Simulation summary

Measurements on Mg0.25Zn0.75O (alloy, wurtzite, P63mc) find a band gap of 3.8 eV (film, 300 K, optical absorption). When MgZn$_{3}$O$_{4}$ [P$\bar{4}$m2, No. 115] is calculated with r²SCAN0, the calculated direct gap E$_{g}$,dir is 3.967 eV.
We ran N12 on CaYC4 [Cmmm] (+3% uniaxial strain along [001]) and found that its density of states N(E) averaged over approximately E$_{F}$ ± 0.2 eV is 0.157 states/eV per atom, its strain energy E$_{s}$ is 5.286 meV per atom and its longitudinal stress in uniaxial tension (+) or compression (−) is 3.976 GPa.
When Lu$_{2}$Ru$_{3}$Pt [R$\bar{3}$m, No. 166] is calculated with vdW-DF, the density of states N(E) averaged over approximately E$_{F}$ ± 0.2 eV is 0.726 states/eV per atom.
We ran DFT-PBEsol on HgMg$_{3}$S$_{2}$Se$_{2}$ [Pmm2, No. 25] and found that its B$_{0}$ is 53 GPa.
When Ta$_{5}$Mo [P$\bar{3}$m1, No. 164] is calculated with SCAN, the density of states N(E) averaged over approximately E$_{F}$ ± 0.2 eV is 1.112 states/eV per atom.
We ran MS2 on NiSn [P6$_{3}$/mmc, No. 194] and found that its density of states N(E) averaged over approximately E$_{F}$ ± 0.2 eV is 0.484 states/eV per atom and its average band velocity magnitude at E$_{F}$ is 7.526 10⁵ m/s.
When A15 niobium-germanium (-1.5% uniaxial deformation along [001]) is calculated with OFR2, the density of states N(E) averaged over approximately E$_{F}$ ± 0.2 eV is 1.312 states/eV per atom, the strain energy E$_{s}$ is 0.661 meV per atom and the longitudinal stress in uniaxial tension (+) or compression (−) is -3.159 GPa.
When TaNb$_{5}$ [Cmmm, No. 65] is calculated with PET-OMat-S (machine-learned potential) (remark: without LO-TO splitting), the highest-frequency Γ mode without LO–TO splitting is 174 cm⁻¹.
When Ba$_{4}$P$_{2}$FBr [P2/m, No. 10] is calculated with r²SCAN+D4, the heat of formation is -2.03 eV atom⁻¹.
We ran DFT-HSE06 on NaScCu$_{2}$Cl$_{6}$ [R$\bar{3}$, No. 148] and found that its cell volume per atom is 23.7 Å3/atom.
When Ni$_{2}$CuAl$_{3}$ [Cmmm, No. 65] is calculated with DFT (LDA), the frequency of the lowest Γ-point optical mode (negative values denote imaginary frequencies) is 82.44 cm⁻¹.
When ZnInGaTe$_{2}$Se$_{2}$ [C2, No. 5] is calculated with DFT-PBEsol, the directional harmonic mean hole mass ⟨1/m$_{h}$*⟩⁻¹ is 0.156 mₑ, the max. Γ phonon freq. (computed cell) is 223.9 cm⁻¹, the E$_{mix}$ (ref. ZnIn$_{2}$Te$_{2}$Se$_{2}$ and ZnGa$_{2}$Te$_{2}$Se$_{2}$, both C2) is 6.497 meV per atom, the modulus of rigidity (Hill average) is 18.74 GPa, the polycrystalline Young's modulus (Hill) is 47.65 GPa and the VRH Poisson's ratio is 0.271.
When Sc$_{4}$Ru$_{3}$Ir [Im$\bar{3}$m, No. 229] is calculated with DFT-PBEsol, the cell volume per atom is 16.0 Å3/atom.
When GaAl$_{4}$N$_{2}$As$_{3}$ [I$\bar{4}$m2, No. 119] (in the GaAl$_{4}$N$_{2}$P$_{3}$ lattice) is calculated with DFT-r2SCAN, the average nearest-neighbor distance is 2.113 Å and the As-site bond length averaged over the 4 nearest neighbours is 2.331 Å.
When CoPtSi$_{4}$ [R$\bar{3}$m, No. 166] is calculated with PET-OMat-S (machine-learned potential), the cell volume per atom is 14.5 Å3/atom.
We ran optPBE-vdW on HfAuAl [P$\bar{6}$m2, No. 187] and found that its cell volume per atom is 18.4 Å3/atom.
When SnGe [P6$_{3}$mc, No. 186] is calculated with DFT-r2SCAN (remark: without LO-TO splitting), the highest-frequency Γ mode without LO–TO splitting is 238 cm⁻¹.
We ran SOGGA on Hf$_{2}$WAu [Cmmm, No. 65] and found that its density of states N(E) averaged over approximately E$_{F}$ ± 0.4 eV is 0.754 states/eV per atom.
We ran r²SCAN+SOC on Cd$_{5}$SSe$_{3}$Te [R3m, No. 160] (remark: doubtful: it includes the strain energy of another functional's geometry) and found that its heat of formation is -0.60 eV atom⁻¹.
We ran DFT-r2SCAN on TaTiCN [R3m, No. 160] and found that its calculated band gap is 0.00 eV.
We ran HSE06+D3(BJ) on Ga2IClBr4 [P1] and found that its B$_{0}$ is 20 GPa.
We ran optB88-vdW on Al$_{2}$Se$_{5}$ [C2/m, No. 12] (-1% uniaxial deformation along [010]) and found that its strain energy E$_{s}$ is 0.710 meV per atom and its longitudinal stress in uniaxial tension (+) or compression (−) is -0.854 GPa.
When TiVCN [P4mm, No. 99] is calculated with DFT-r2SCAN, the heat of formation is -1.18 eV atom⁻¹.
We ran LDA (VWN) on YbPdCu4 [F-43m] (remark: doubtful) and found that its density of states N(E) averaged over approximately E$_{F}$ ± 0.2 eV is 1.013 states/eV per atom.